Simulation summary

DFT-LDA gives MgIn2Se4 (R-3m) a calculated smallest direct gap of 0.223 eV.
GGA-PBEsol gives Ru3ZnSi2 (No. 123) a volume of 13 Å³ per atom.
r2SCAN meta-GGA predicts that Y5O7 (No. 12) (ε_[010] = +4.5%, uniaxial) has a longest distance from Y to its first shell of neighbours of 2.586 Å and a mean transverse strain of -0.958 %.
PET-OMat-S (machine-learned potential) gives Ag6CdGa (No. 123) a formation energy of 0.0 eV per atom.
OFR2 gives Fe3Si2 (No. 166) (-0.75% (0001) biaxial strain) a magnetic moment of 1.0 μB per atom.
HSE06 hybrid DFT predicts that orthorhombic tridymite (SiO2) (No. 20) (+2.4% (010) biaxial strain, out-of-plane dimension fixed) has a mean distance to the nearest neighbour of 1.606 Å, a shortest distance from Si to its first shell of neighbours of 1.604 Å and a longest distance from Si to its first shell of neighbours of 1.609 Å.
r2SCAN meta-GGA gives SrCaBi4O8 (Cm) (remark: doubtful: it includes the strain energy of another functional's geometry) a formation energy of -1.9 eV per atom.
BEEF-vdW gives CuAl2-type FeGe2 a density of states within about 0.2 eV of the Fermi level of 0.462 states/eV per atom, a spin polarisation near the Fermi level of -16.71 % and a largest spin moment on one atom of 1.283 μB. As measured, FeGe2 (I4/mcm) has an ordered moment of 1.2 μB (tetragonal Al2Cu type, for Fe).
r2SCAN meta-GGA predicts that Nb3Mo2Rh (Cmmm) has a calculated band gap of 0.0 eV.
r2SCAN-L gives cubic SrSnO3 (Pm-3m) a volume of 14 Å³ per atom. As measured, SrSnO3 (Pnma) has a volume of 13.07 Å³/atom (diffraction).
r2SCAN+rVV10 predicts that HfNbMoS6 (No. 146) (remark: not the ground state) has a lattice constant a of 6.033 Å, a lattice constant c of 17.52 Å, a density of 5.048 g/cm³ and a mean distance to the nearest neighbour of 2.476 Å.
GGA-PBEsol gives CoAl (P213) a calculated band gap of 0.0 eV. Measurements on CoAl (Pm-3m) find a band gap of 0 eV (metallic, no gap).
PET-OMat-S (machine-learned potential) gives Ti2Fe3Al (No. 123) a formation energy of -0.4 eV per atom.
r2SCAN meta-GGA predicts that MoCoIrGe (F-43m) has a density of states within about 0.2 eV of the Fermi level of 0.437 states/eV per atom, a mean Fermi velocity of 3.306 10⁵ m/s, a shear modulus (Hill average) of 86.94 GPa, a Young's modulus (Hill average) of 235.4 GPa, an elastic constant C11 of 334.7 GPa and an elastic constant C12 of 234.9 GPa.
r2SCAN0 predicts that InNiF3 (No. 221) has a largest spin moment on one atom of 1.830 μB.
SevenNet-l3i5 (machine-learned potential) predicts that Ba3La3LuO9 (R3) has a bulk modulus of 89 GPa.
HSE06 hybrid DFT predicts that KCN5O2 (No. 9) (-1.5% (001) biaxial strain) (remark: doubtful) has an electron effective mass of 5.75 electron masses.
r2SCAN meta-GGA gives SrTiH4 (No. 166) (at 4 gigapascals) a density of states within about 0.2 eV of the Fermi level of 0.313 states/eV per atom.
PET-OMat-S (machine-learned potential) gives La6P3As2Bi (No. 12) (remark: without LO-TO splitting) a highest zone-center phonon of 229 cm⁻¹.
MACE-MPA-0 (machine-learned potential) predicts that Pb3Sn2ZnTe6 (C2/m) (remark: without LO-TO splitting) has a highest zone-center phonon of 134 cm⁻¹.
revPBE0 predicts that ordered HfS1.5Se0.5 (No. 6) has a calculated band gap of 2.3 eV.
r2SCAN meta-GGA gives Hf2NbTl (No. 63) a formation energy of 0.0 eV per atom.
rVV10 predicts that C15H10O2 (No. 2) (at 2 gigapascals) (remark: doubtful: the cell isn't fully relaxed) has a calculated band gap of 1.5 eV.
DFT-LDA predicts that ordered BaS0.2Se0.8 (No. 71) (remark: doubtful: it includes the strain energy of another functional's geometry) has a formation energy of -2.1 eV per atom.
HSE06 hybrid DFT gives Cr2Pd3Pt5 (No. 6) (FM ordering) (remark: doubtful: the cell isn't fully relaxed) a calculated band gap of 0.0 eV.
HSE06+D3(BJ) gives C2H2N2S (No. 62) a calculated smallest direct gap of 3.173 eV and a hole mass (harmonic mean over directions) of 3.300 m_e.
r2SCAN+D3(BJ) predicts that C4H11NO2 (No. 14) (at 3 gigapascals) has a longest distance from C to its first shell of neighbours of 1.522 Å and a change in volume of -13.55 %.
rVV10 predicts that C10H14O4Pt (No. 2) (at 2 gigapascals) has a volume of 8 Å³ per atom. In experiments on C10H14O4Pt (P-1) at ambient pressure, the volume is 9.54 Å³/atom (200 K, diffraction).
GGA-PBEsol gives TbMnSb2 (No. 129) (+2.4% (001) biaxial strain, out-of-plane dimension fixed) a magnetic moment of 1.4 μB per atom.
HSE06 hybrid DFT gives NiIrGe2 (No. 11) a density of states within about 0.2 eV of the Fermi level of 0.219 states/eV per atom.
SCAN predicts that HfNi2Al5 (I4/mmm) has a density of states within about 0.2 eV of the Fermi level of 0.295 states/eV per atom.
GGA-PBEsol gives MnO (No. 8) (at 6 gigapascals) a volume of 11 Å³ per atom. As measured, MnO (Fm-3m) at ambient pressure has a volume of 10.99 Å³/atom (diffraction).